First-principles data

When the (001) face of ordered Ge0.5Si0.5O2 [P2_1/c, No. 14] (9.4 Å film) is calculated with PBE+D3(BJ), the electron affinity is 4.5 eV.

We ran PBE+D3(BJ) on a 2D sheet of Hg2SiO4 [Fddd, No. 70] (1 layer) and found that its electron affinity is 3.9 eV.

When a 2D sheet of BiSbSeTe2 is calculated with revTPSS (remark: doubtful), the electron affinity is 4.8 eV.

When the (010) face of Cd3SSeTe [Cm, No. 8] (6.5 Å film) is calculated with AM05, the electron affinity is 3.8 eV.

We ran HSE06@PBE on the (110) surface of zinc-blende GaAs [F-43m] (10.0 Å film) and found that its electron affinity is 3.9 eV. Experiment gives it an electron affinity of 4.07 eV (single crystal, (110) face, photoelectric threshold minus gap).

We ran HSE06@PBE on the (11-20) face of Y2SSe2 [P-6m2, No. 187] (8.8 Å film) and found that its electron affinity is 2.8 eV.

We ran HSE06@PBE on the (100) face of PbFCl-type ZrOS (7.2 Å film) and found that its electron affinity is 3.4 eV.

We ran PBE on the (11-20) face of Zn3HgCdS5 [R3m, No. 160] (7.8 Å film) and found that its electron affinity is 3.9 eV.

We ran optB88-vdW on a 2D sheet of 1T-PtSe2 (3 layers) and found that its electron affinity is 4.9 eV.

We ran LDA on a 2D sheet of orthorhombic GeSe (1 layer) and found that its electron affinity is 3.7 eV. As measured, GeSe (Pnma) has an electron affinity of 4.27 eV (ionisation energy less the band gap).

We ran PBEsol on the (11-20) face of AlGaNP [P3m1, No. 156] (3.5 Å film) and found that its electron affinity is 3.2 eV.

We ran r2SCAN on the (110) surface of ZnO [F-43m] (8.0 Å film) and found that its electron affinity is 4.5 eV. Experimentally, ZnO (P63mc) has an electron affinity of 4.2 eV.

We ran LAK on a (001)-cut slab of CaBr2 (about 11 Å thick, with Pb for the outermost Ca) and found that its electron affinity is 3.0 eV.

When a neutral selenium-on-sulfur antisite defect (Se_S) (site 3 of 4) in a sheet of Sn3S4Se2 (27-atom cell) is calculated with PBEsol (remark: doubtful), the electron affinity is 5.1 eV.

When the (100) face of ordered AlSe0.5S0.5 [Pmn2_1, No. 31] (5.6 Å film) is calculated with r2SCAN, the electron affinity is 4.3 eV.

We ran PBEsol on the (110) face of SnSe2 [I-42d, No. 122] (10.2 Å film) and found that its electron affinity is 4.8 eV. Experiment gives SnSe2 (P-3m1) an electron affinity of 5.18 eV (n-type).